DFT results

NaFeP (P4/nmm) (external pressure of 1.5 GPa) was studied in r²SCAN-L, where its cell volume per atom equals 15.3 Å³/atom. Ag2CdSiSe3Te (Cm) (external pressure of 1 GPa) was studied in r²SCAN0, where its computed direct gap Eg,dir equals 2.167 eV. Within MS-PBEl, TiWNiAl5 (P2) is found to have a computed Eg of 0.00 eV. Within PBEsol, Na2SnCl4I2 (I4/mmm) is found to have a lowest optical-branch frequency at the BZ center (negative for an imaginary mode) of -83.46 1/cm, a strong-absorption onset (α = 10 μm⁻¹) of 4.816 eV, a R(589 nm) of 13.81 %, an optical constant n at 589 nm of 2.174, an imaginary part of the refractive index at 589 nm of 0.121 and an optical constant n at 193 nm of 2.004. MoTaS4 (P-6m2) (lattice fixed to that of MoReS4) was studied in LDA, where its density of states within about 0.2 eV of the Fermi energy equals 0.405 states/eV per atom. Within r²SCAN+SOC, LuGa3C3 (Cc) is found to have a directional harmonic mean hole mass ⟨1/mh*⟩⁻¹ of 0.886 m_e. Within PBEsol, Ta7Pd6 (R-3m) is found to have a density of states within about 0.4 eV of the Fermi energy of 0.877 states/eV per atom, a Voigt–Reuss–Hill shear modulus of 100.5 GPa, a modulus of elasticity (Hill average) of 263.7 GPa, a C11 of 400.1 GPa, a C12 of 156.5 GPa and a C13 of 149.6 GPa. Within PET-OMAD-S (machine-learned potential), Hf5Pd (Cmmm) (-0.5% [100] uniaxial strain) is found to have a cell volume per atom of 20.2 Å³/atom. Experimentally, unstrained ZnTe (F-43m) has an electron mass of 0.13 m_e. wurtzite ZnTe (P63mc) (+2% uniaxial strain along [11-20]) was studied in PBEsol, where its conduction-band effective mass equals 0.09 m_e. CaCrO2 (P4/mmm) was studied in PBEsol (remark: not the ground state), where its total magnetic moment per atom equals 0.65 μ_B/atom. Within PET-OMat-S (machine-learned potential), TiTaRe3 (Fmm2) is found to have a cell volume per atom of 15.7 Å³/atom. Ba2PtCuSb2 (P-6m2) was studied in HSEsol, where its computed Eg equals 0.00 eV. Within PET-OMat-S (machine-learned potential), LuSeO3F (P-1) ((001) plane strained biaxially by -1.5%, remaining dimensions unchanged) (remark: doubtful) is found to have an energy relative to the unstrained structure of 4.399 meV per atom and an average in-plane normal stress (+ tensile, − compressive) of -2.950 GPa. Within LDA, aluminum diboride (P6/mmm) (under +1.2% shear between [11-20] and [1-100]) is found to have a density of states within about 0.2 eV of the Fermi energy of 0.120 states/eV per atom, an energy relative to the unstrained structure of 0.928 meV per atom and a shear stress τ of 3.029 GPa. zinc titanium nitride (I4_1/amd) was studied in PBEsol, where its R(589 nm) equals 48.37 %, its optical constant n at 589 nm equals 4.322, its imaginary part of the refractive index at 589 nm equals 2.272, its optical constant n at 193 nm equals 2.185, its imaginary part of the refractive index at 193 nm equals 2.243 and its lowest optical-branch frequency at the BZ center (negative for an imaginary mode) equals -161.7 1/cm. Within MEAM (force field), Mn2Ni5Co (P3m1) (remark: without LO-TO splitting) is found to have a top zone-centre optical mode of 286 1/cm. W2Ir3Zn (P4/mmm) was studied in r2SCAN, where its density of states within about 0.2 eV of the Fermi energy equals 0.434 states/eV per atom. Ta3NbO5 (Cm) was studied in vdW-DF-cx, where its density of states within about 0.2 eV of the Fermi energy equals 0.321 states/eV per atom. Within r2SCAN, silver thiogallate (I-42d) (lattice fixed to that of AgGaSe2) is found to have a ⟨dNN⟩ of 2.457 Å and a mean distance d_avg of the 4 nearest atoms from the S site of 2.542 Å. Within SG4, Pb5Bi2OSe (P4/mmm) (lattice fixed to that of Ba5Bi2OSe) is found to have a density of states within about 0.2 eV of the Fermi energy of 0.230 states/eV per atom. Within GLLB-SC, Li2TiF6 (P42/mnm) is found to have a computed direct gap Eg,dir of 7.724 eV. RuN4 (P-1) was studied in r2SCAN, where its cell volume per atom equals 8.4 Å³/atom. Within r2SCAN, InTlF6 (R-3) (lattice fixed to that of BiTlF6) is found to have a C33 of 69.85 GPa, a C44 of 33.52 GPa, a ν_VRH of -0.061, a longitudinal wave velocity of the polycrystalline aggregate of 2.550 km/s, a transverse sound velocity vt of the polycrystalline aggregate of 1.854 km/s and a Debye temperature from elastic constants of 231.6 K. Within r2SCAN, PbSrZr2O6 (P4/mmm) (external pressure of 6 GPa) is found to have a cell volume per atom of 13.9 Å³/atom.